- monoclinic Cr1 Fe1 O6 Y2 (P2₁/c, no. 14): r2SCAN+U calculated VBM–CBM gap 2.33 eV
- hexagonal Cr1 Li1 S2 (P6₃mc, no. 186): DFT-PBE calculated VBM–CBM gap 1.21 eV
- monoclinic B2 O5 Si1 (C2, no. 5): r2SCAN0 calculated VBM–CBM gap 8.89 eV
- monoclinic Os1 P1 S1 (P2₁/c, no. 14): DFT-PBE calculated VBM–CBM gap 0.96 eV
- tetragonal F1 Na1 (I4₁md, no. 109): r2SCAN+rVV10 calculated VBM–CBM gap 6.74 eV; vs expt.: F1 Na1 (NaCl structure, Fm-3m): band gap 12.0 eV (approximate value)
- monoclinic As2 F7 La3 Mn2 (C2/m, no. 12): r2SCAN+U calculated VBM–CBM gap 1.77 eV
- rhombohedral In2 Se3 (R3m, no. 160): DD-RSH-CAM with spin-orbit coupling calculated VBM–CBM gap 1.57 eV; vs expt.: band gap 1.25 eV (alpha (3R), rhombohedral layered, 300 K, scanning tunnelling spectroscopy)
- SrCaS2 (P-3m1): r2SCAN+rVV10 calculated VBM–CBM gap 3.01 eV
- orthorhombic Ag1 B1 Hf1 S4 (Cmcm, no. 63): DFT-HSE06 calculated VBM–CBM gap 0.50 eV
- tetragonal Co1 Ga1 Ni2 (I4/mmm, no. 139): DFT-PBE calculated VBM–CBM gap 0.00 eV
- tetragonal Au1 Br2 Rb1 (I-42m, no. 121): DD-r2SCANH with spin-orbit coupling calculated VBM–CBM gap 4.21 eV
- trigonal ordered K₀.₅Li₀.₅BeAs (P-3m1, no. 164): DFT-HSE06 calculated VBM–CBM gap 1.95 eV